| formula | symmetry | case | functional | atomic volume [Å³ per atom] | experimental value |
|---|---|---|---|---|---|
| Heusler MnNi2Ge | Fm-3m | [001] axis strained uniaxially by +3% | PET-OMat-S (machine-learned potential) | 12.1 | - |
| Na2WO4 | Fd-3m | [111] axis strained uniaxially by -1.5% | DFT (PBEsol) | 13.4 | unstrained Na2WO4 (Fd-3m): volume 13.59 Å³/atom (298 K, diffraction) |
| W3Mo4 | Fmmm | +0.8% (001) biaxial strain | EAM (force field) | 15.9 | - |
| Li2PdO2 | Immm | - | MACE-MPA-0 (machine-learned potential) | 10.8 | volume 10.41 Å³/atom (diffraction) |
| GeBi2Sb2Te7 | P-3m1 | - | rev-vdW-DF2 | 32.4 | - |
| Tl2HI | P4/mmm | at p = 1 GPa | MACE-MPA-0 (machine-learned potential) | 29.0 | - |
| ordered RuGe0.5Si0.5 | P21 | [100] axis strained uniaxially by +3% | MACE-MPA-0 (machine-learned potential) | 14.1 | - |
| cubic perovskite SrTaO3 | Pm-3m | - | MACE-MPA-0 (machine-learned potential) | 13.4 | - |
| ordered Ge0.0625Si0.9375 | Amm2 | - | Tersoff (force field) | 20.2 | - |
| ordered WGe0.5Si1.5 | Imma | at p = 6 GPa | DFT (PBE) | 13.7 | - |
| In3SbSe3Te3 | Cm | - | DFT (PBEsol) | 28.4 | - |
| ScY3O6 | R3 | - | DFT (PBEsol) | 13.5 | - |
| ordered Zr0.25Ti0.75Si | Pm | - | DFT (PBEsol) | 15.3 | - |
| W2S3Se | P3m1 | - | PET-OMat-S+D3(BJ) (machine-learned potential) | 18.2 | - |
| ordered Ga0.5In0.5As0.5Sb0.5 | P3m1 | +1.5% (0001) biaxial strain | PET-OMAD-S (machine-learned potential) | 29.0 | - |
| Hf2ZrSnO8 | P1 | - | vdW-DF-C09 | 11.8 | - |